DFT results

Q: What does HSE06@PBE give for wurtzite CdTe (space group P63mc)?
A: The computed band gap is 1.48 eV.
Measurements on CdTe (wurtzite, P63mc) find a band gap of 1.53 eV (nanostructure, micro-photoluminescence).